red bronze KMo3O9: calculated and measured properties

Volume
- calculated, LDA: 12.77 Å³/atom
- calculated, r²SCAN0: 13.57 Å³/atom
- calculated, optB86b-vdW: 13.56 Å³/atom
- calculated, revPBE+D3: 13.97 Å³/atom
- calculated, r²SCAN+U: 13.81 Å³/atom
- calculated, SCAN: 13.52 Å³/atom
- calculated, PBE0: 14.29 Å³/atom
- calculated, PBEsol: 13.86 Å³/atom
- calculated, r2SCAN: 13.74 Å³/atom
- calculated, HSE06: 14.3 Å³/atom
- calculated, HSE06+D3: 13.27 Å³/atom
- calculated, vdW-DF2: 14.59 Å³/atom
- calculated, PBE: 14.84 Å³/atom
- calculated, revPBE: 15.9 Å³/atom
- experiment: 13.59 Å³/atom (diffraction)